formula  symmetry  case  method  remark  result  lab value
Mo4S6SeTe  Pm  -  LDA  -  calculated largest eigenvalue gap in the neighborhood of the Fermi level 0.446 eV; calculated E_LUMO − E_HOMO 0.446 eV  -
BaSrHf2O6  Cmmm  N substituting for O (site 2 of 3), 8.33% N  PBEsol  -  calculated largest eigenvalue gap in the neighborhood of the Fermi level 2.540 eV; calculated E_LUMO − E_HOMO 0.221 eV  -
ordered Ge0.5Si2.5N4  I-4  neutral missing nitrogen atom (next to 1 Ge and 2 Si), 28-atom cell  PBE  -  calculated largest eigenvalue gap in the neighborhood of the Fermi level 1.201 eV; calculated E_LUMO − E_HOMO 0.277 eV  -
SnPtS3Se  Ima2  neutral S-on-Pt antisite, 24-atom cell  PBE0@PBE  -  calculated largest eigenvalue gap in the neighborhood of the Fermi level 1.937 eV; calculated E_LUMO − E_HOMO 1.937 eV  -
InGa2P3  I-4m2  -  LDA  -  calculated largest eigenvalue gap in the neighborhood of the Fermi level 0.974 eV; calculated E_LUMO − E_HOMO 0.974 eV  -
LaCu2InO4  C2/m  N substituting for O (2-fold site), under +2% of biaxial strain in the (001) plane (on the ordered crystal's own axes), 25% N  HSEsol  doubtful  calculated largest eigenvalue gap in the neighborhood of the Fermi level 1.326 eV  -
kochkarite (PbBi4Te7)  P-3m1  neutral missing tellurium atom (site 3 of 4), 36-atom cell  PBE+D3(BJ)  -  calculated largest eigenvalue gap in the neighborhood of the Fermi level 0.392 eV; calculated E_LUMO − E_HOMO 0.392 eV  undoped PbBi4Te7 (P-3m1): band gap = 0.2 eV
NaCl-type TlBr  -  neutral hydrogen in an interstitial position, 32-atom cell  PBE0@PBE  -  calculated largest eigenvalue gap in the neighborhood of the Fermi level 2.817 eV; calculated E_LUMO − E_HOMO 2.817 eV; total spin magnetic moment of the cell 1 μB; largest on-site spin moment 0.225 μB  undoped TlBr (Pm-3m): band gap = 2.68 eV
In3GaN4  P3m1  -  r²SCANh  -  calculated largest eigenvalue gap in the neighborhood of the Fermi level 0.830 eV; calculated E_LUMO − E_HOMO 0.830 eV  -
Cd6S3SeTe2  P3m1  gold dopant on a cadmium site (site 3 of 6), 1 in 18  revPBE+D3(BJ)  -  calculated largest eigenvalue gap in the neighborhood of the Fermi level 0.204 eV; calculated E_LUMO − E_HOMO 0.000 eV  -
LiF2H  R-3m  sodium dopant on a lithium site, 1 in 16  HSE06@PBE  -  calculated largest eigenvalue gap in the neighborhood of the Fermi level 10.12 eV; calculated E_LUMO − E_HOMO 10.12 eV  -
Zn5S4Se  R3m  P substituting for S (site 2 of 4), 25% P  optB88-vdW  -  calculated largest eigenvalue gap in the neighborhood of the Fermi level 0.915 eV; calculated E_LUMO − E_HOMO 0.000 eV  -